Calculated properties

[PBE0] Cd5ZnSSe5 (P3m1): calculated band gap = 2.22 eV
[r2SCAN] CdSiN2 (I-42d): calculated band gap = 2.20 eV
[HSE12s] Ti3Sn (Pm-3m), (001) plane strained biaxially by -1.6%: calculated band gap = 0.00 eV
[PBEsol] Ru4PdGa5 (P4/mmm): calculated band gap = 0.00 eV
[MS-B86bl] Cu3Ni (P4/mmm): calculated band gap = 0.00 eV [observed: Cu0.75Ni0.25 (alloy, Fm-3m): band gap 0 eV (metallic, no gap)]
[PBE0] orthorhombic Ta3N5, +6.75% shear deformation between [001] and [010]: calculated band gap = 2.86 eV
[HSE12s] C16H4Cl4N4 (P-1): calculated band gap = 2.29 eV
[HSE06] Fe3Co2PdNi6 (Pmm2): calculated band gap = 0.00 eV
[HSE06+D3] Al6Se5S (P3m1), (0001) plane strained biaxially by -1.5%: calculated band gap = 2.18 eV
[PBEsol] Pd5Ag2Bi (I4/mmm): calculated band gap = 0.00 eV
[LDA] C10H12N4O5S (P1): calculated band gap = 3.02 eV
[r2SCAN-L] UCo3 (R-3m), +3% biaxial strain in the (0001) plane: calculated band gap = 0.00 eV
[r2SCAN] La3In2Ga (P-3m1), +1.6% biaxial strain in the (11-20) plane: calculated band gap = 0.00 eV
[HSE06] In2GeS (Cm): calculated band gap = 0.00 eV
[HSE06] NaSrTiNbO6 (F-43m): calculated band gap = 3.16 eV
[r2SCAN] BaNiTe2O8 (R-3), two-up, one-down spin sequence: calculated band gap = 0.92 eV
[MS-B86bl] NbPt6Zn (Amm2): calculated band gap = 0.00 eV
[HISS] WC-type MoC, (0001) plane strained biaxially by +1.5%, remaining dimensions unchanged: calculated band gap = 0.00 eV [observed: unstrained MoC (NaCl type, Fm-3m): band gap 0 eV (a metal, no gap)]
[HSEsol] Gd3Si7 (Cmmm): calculated band gap = 0.00 eV
[r2SCAN+rVV10] Zr2InN MAX phase, (0001) plane strained biaxially by -1.6%: calculated band gap = 0.00 eV
[HSE06] VF3 (Pm-3m), spins up-down-up-down (remark: doubtful: the cells may be in different spin or electronic states, so their differences needn't come from the stated change): calculated band gap = 2.83 eV
[HSE06] CrB2 (R-3m), (10-10) plane strained biaxially by +2.4%, remaining dimensions unchanged: calculated band gap = 0.00 eV [observed: unstrained CrB2 (P6/mmm): band gap 0 eV (a metal, no gap)]
[PBE0@PBE] TeCl4 (I41/amd): calculated band gap = 4.69 eV
[LDA] FeIn5 (I4/mcm): calculated band gap = 0.00 eV
[vdW-DF-C09] C5H5NO3S (P21/c), pressure: 4 GPa: calculated band gap = 2.66 eV
[HSE06] MgIn2SiN4 (I-42m), (001) plane strained biaxially by +1.6%: calculated band gap = 2.40 eV
[M06] Mg2HfGeO6 (R3), ordered R3 structure with 23% unlike-atom pairs: calculated band gap = 6.32 eV
[HSE06] Ti3Mo13 (Amm2): calculated band gap = 0.00 eV
[HSE06] MoAs (P63/mmc): calculated band gap = 0.00 eV
[HSE06] gamma-TiCu (P4/nmm): calculated band gap = 0.00 eV
[DD-RSH-CAM] GeO2 (P21/c), fixed TiO2 cell: calculated band gap = 4.48 eV [observed: unstrained GeO2 (rutile, P42/mnm): band gap 4.68 eV (10 K, optical absorption)]
[vdW-DF3-opt1] ZnGa2O4 spinel, uniaxial strain ∥ [001]: -0.8%: calculated band gap = 2.43 eV